First-principles data

r2SCAN gives HfAs2O7 (No. 205) a ΔEf of -2.0 eV atom⁻¹.
r2SCAN+rVV10 predicts that HfCa3P2Se2 (No. 166) has a shear modulus G of 51 GPa and a modulus of elasticity in tension of 123 GPa.
r2SCAN+rVV10 gives VTaO4 (No. 113) a shear modulus G of 105 GPa and a modulus of elasticity in tension of 275 GPa.
PBEsol predicts that ZrHf2InRb3CsSbO12 (No. 156) has a volume per atom of 14 Å³/atom.
r2SCAN+rVV10 predicts that InRu2Lu3 (010) (No. 63) has a surface energy of 1.5 J m-2.
r2SCAN+rVV10 predicts that LiNiSn (P63/mmc) has a crystallographic density Dx of 6.82 g/cm³, a decomposition energy (negative if stable) of 32 meV per atom, an E_coh per atom of 3.63 eV atom⁻¹ and a DOS at the Fermi level of 0.35 per eV per atom.
r2SCAN gives Bi7As9O24 (No. 1) a volume per atom of 16 Å³/atom.
r2SCAN predicts that the (101) surface of Ni2Pt9CuZn3Al (P4/mmm) has a ΔE_ads of undissociated H2O at the r²SCAN level of -0.70 eV.
r2SCAN predicts that SrSi4O9 (No. 150) has a ΔEf of -3.1 eV atom⁻¹.
DD-r2SCANH with spin-orbit coupling predicts that W2InAgO8 (No. 13) has an energy by which the lowest direct gap exceeds the band gap with the DD-r2SCANH functional of 0.07 eV.
r2SCAN predicts that Mn3Ni5 (Cmmm) has a shear modulus G of 95 GPa and a modulus of elasticity in tension of 241 GPa.
r2SCAN gives H at an interstitial site (H_i) in Pt5Ni6 (No. 1) a binding energy of a single interstitial H atom of -0.25 eV, a volume occupied by a single inserted H atom of 2.7 Å^3, a total magnetic moment of the cell with one extra H atom relative to the pristine cell of -0.63 μB and a loss of net moment upon insertion of a single hydrogen atom of 0.63 μB.
r2SCAN gives CuNi5Nb2 (012) (No. 6) (no spin) a surface energy of 2.5 J m-2.
G₀W₀@r2SCAN predicts that CaO2 (No. 205) has a calculated lowest direct G₀W₀ quasiparticle gap including SOC of 7.15 eV and a calculated Eg,dir − Eg (G0W0+SOC) of 0.11 eV.
RPBE gives SnPt2Sc2Te (No. 115) (remark: −0.43 eV and −0.03 eV on other faces) an energy of hydrogen adsorption with the revised Perdew–Burke–Ernzerhof (RPBE) functional of -0.42 eV.
r2SCAN gives LiMgFeCr2VO8 (C2/m) a crystallographic density Dx of 4.27 g/cm³, a decomposition energy (negative if stable) of 51 meV per atom and an E_coh per atom of 5.43 eV atom⁻¹.
HSE06 predicts that CuPO3 (No. 62) has a calculated bandgap energy of 3.8 eV.
vdW-DF3-opt2 predicts that SnTe (No. 62) has a volume per atom of 32 Å³/atom. In the lab, SnTe (Fm-3m) shows a volume of 31.45 Å³/atom (diffraction).
HSE06 gives RaGeO3 (No. 166) a calculated minimum direct energy gap of 3.37 eV and a bandgap calculated with spin–orbit coupling (SOC) of 3.22 eV.
r2SCAN+U gives Sr8Ti7O20(O2)2 (P-1) a shear modulus G of 88 GPa and a modulus of elasticity in tension of 221 GPa.
r2SCAN predicts that Sr3Sn5 (Cmcm) has a volume per atom of 32 Å³/atom. In the lab, it shows a volume of 30.90 Å³/atom (diffraction).
r2SCANh predicts that In14PdGe6S28 (No. 1) has a ΔEf of -0.6 eV atom⁻¹.
r2SCAN+rVV10 predicts that PSeBr (No. 14) has a crystallographic density Dx of 3.81 g/cm³, a decomposition energy (negative if stable) of 17 meV per atom and an E_coh per atom of 2.77 eV atom⁻¹.
r2SCAN gives Sc2GeN (No. 194) a ΔEf of -1.4 eV atom⁻¹.